DFT results

Formula & Symmetry & Case & observed & Theory & Remark & Result \\
\hline
trigonal B$_2$NP & #156 & (11$\bar{2}$0) face, 4.3 Å thick film & - & DFT (PBEsol) & - & average nearest-neighbor distance ⟨d$_{NN}$⟩ 1.596 Å; height difference between the highest and lowest nuclei in the film 3.525 Å; shortest interatomic distance d$_{min}$ 1.435 Å \\
wurtzite AlN & P63mc & (11-20) surface, 4.7 Å film & AlN (P63mc): ionisation energy 9.5 eV (air-exposed epitaxial film, unchanged after sputter and anneal, synchrotron ARUPS) & HSE06@PBE & - & ionization potential (IP) 6.24 eV \\
stishovite (SiO$_2$) & - & (110) face, 14.7 Å thick film & bulk SiO2 (P42/mnm): optical gap 8.75 eV (single crystal, 290 K, optical absorption threshold) & DFT-LDA & - & computed band gap 3.84 eV \\
tetragonal LiH$_2$N & #138 & - & - & r2SCAN+rVV10 & - & computed widest band gap in the vicinity of the Fermi level 3.655 eV; computed highest occupied to lowest unoccupied eigenvalue gap 3.655 eV \\
LiNbO3 & C2/c & (001) surface, 4.9 Å film & - & DFT (PBEsol) & - & average nearest-neighbor distance ⟨d$_{NN}$⟩ 1.852 Å; height difference between the highest and lowest nuclei in the film 3.221 Å; shortest interatomic distance d$_{min}$ 1.784 Å \\
rock-salt KI & - & (001) face, 10.8 Å thick film & KI (Fm-3m): electron affinity 1.1 eV & DFT (PBE) & - & electron affinity 1.79 eV \\
InAlGa3N5 & P2/m, no. 10 & - & - & DFT (PBEsol) & - & computed band gap 0.62 eV \\
monoclinic ScAl$_5$N$_6$ & #12 & (010) face, 13.2 Å thick film & - & rev-vdW-DF2 & - & electron affinity 3.84 eV \\
alpha-PbF2 & Pnma & In substituting for Pb, 12.5% In & undoped PbF2 (Fm-3m): band gap 5.84 eV (298 K, reflectance) & PBE0@PBE & - & computed widest band gap in the vicinity of the Fermi level 2.750 eV; computed highest occupied to lowest unoccupied eigenvalue gap 2.082 eV; total spin moment m$_s$ of the cell 1 Bohr magnetons; largest local spin magnetic moment μ$_{spin}$ 0.306 Bohr magnetons \\
tetragonal HfO$_2$ & #137 & (100) face, 14.4 Å thick film & HfO2 (phase not stated): electron affinity 2.7 eV & DFT (PBE) & - & electron affinity 1.97 eV \\
C49-TiSi$_2$ & - & (001) face, 5.4 Å thick film & - & PET-OMAD-S (machine-learned potential) & - & surface energy per unit area 1.94 J m-2 \\
rhombohedral Ca$_2$NI & #166 & (11$\bar{2}$0) face, 5.6 Å thick film & - & RPBE & doubtful: it includes the strain energy of another functional's geometry & surface energy per unit area 0.47 J m-2 \\
Ga2SeS & P3m1 & Br substituting for S (site 4 of 4), 1 in 12 & - & PBE+D3(BJ) & doubtful & unit-cell edge length c 31.41 Å \\
KSn2AsBr2(11-20) slab & #187 & 8.3 Å thick film & - & BLYP & - & ionization potential (IP) 3.84 eV \\
rhombohedral Ti$_2$CN & #166 & - & - & PET-OMat-S (machine-learned potential) & - & formation energy -1.37 eV per atom \\
Nb2Sn2S5ClSe2 & Cm & far pair & - & PBE+D3(BJ) & - & DOS within ~0.4 eV of E$_F$ 0.411 states/eV per atom \\
hexagonal WSe$_2$ & #194 & neutral W vacancy (V$_\text{W}$), -1.2% biaxial (0001) strain, 24-atom supercell, W-rich conditions & - & DFT-LDA & doubtful: it includes the strain energy of another functional's geometry & E$_{form}$ 4.95 eV \\
monoclinic Y$_2$ScGaN$_4$ & #8 & - & - & DFT (PBEsol) & - & unit cell dimension a 10.77 Å; lattice parameter b 3.249 Å; unit-cell edge length c 5.787 Å; ρ$_{calc}$ 5.757 g/cm3; average nearest-neighbor distance ⟨d$_{NN}$⟩ 2.170 Å; β (conventional cell) 97.01 deg \\
Ti2MnOs & Fm-3m & Zn substituting for Mn, 1 in 8 & - & DFT (PBE) & - & unit cell dimension a 6.105 Å; average nearest-neighbor distance at the 8-coordinate dopant site 2.698 Å; relative change in volume per atom 0.576 % \\
GaCo & - & (110)-cut slab, ~12 Å thick, outermost Ga replaced by Al & - & DFT (PBE) & - & workfunction 4.86 eV \\
HfSiC2 & R3m & Al substituting for Si, 1 in 7 & - & revTPSS & doubtful: it includes the strain energy of another functional's geometry & energy of substitution 0.76 eV \\
CdZnTe2 & R3m & (11-20) surface, 8.8 Å film & - & PBE0@PBE & - & computed direct band gap 3.097 eV \\
tetragonal SiGe & #119 & (100) face, H-capped slab of thickness 5.9 Å & - & PBE0@PBE & - & electron affinity 2.63 eV \\
monoclinic WMo$_3$SeTe$_7$ & #6 & - & - & PBE+D3(BJ) & - & average volume per atom 23.6 Å3/atom \\